{"compound": "Ge4 Pb1 Si2 Sn1", "space_group": "I-4, #82", "system": "(001) biaxial strain, ε = -2%", "method": "PBE", "average volume per atom [Å^3/atom]": 25.6}
{"compound": "Se4 Sn1 V1", "space_group": "P-3m1, #164", "system": "ε_[11-20] = +1.5%, uniaxial", "method": "PBE+D3(BJ)", "average volume per atom [Å^3/atom]": 22.5}
{"compound": "Ga5As2Sb3", "space_group": "R3m", "system": "-3% uniaxial strain along [0001]", "method": "PBE", "average volume per atom [Å^3/atom]": 27.0}
{"compound": "PbGe3", "space_group": "P3m1", "method": "LDA", "average volume per atom [Å^3/atom]": 26.2}
{"compound": "Hf1 O4 Ti1", "space_group": "Cmmm, #65", "method": "PBEsol", "average volume per atom [Å^3/atom]": 11.5}
{"compound": "C1 N3 Ta4", "space_group": "R-3m, #166", "system": "pressure: 5 GPa", "method": "PBEsol", "average volume per atom [Å^3/atom]": 10.5}
{"compound": "rock-salt InN", "space_group": "Fm-3m", "system": "+1.5% uniaxial strain along [001]", "measured": "unstrained InN (P63mc): volume 15.39 Å³/atom (diffraction)", "method": "PBEsol", "average volume per atom [Å^3/atom]": 12.6}
{"compound": "Co1 Mn1 O6 Sr2", "space_group": "P4/mmm, #123", "method": "SevenNet-0 (machine-learned potential)", "average volume per atom [Å^3/atom]": 11.7}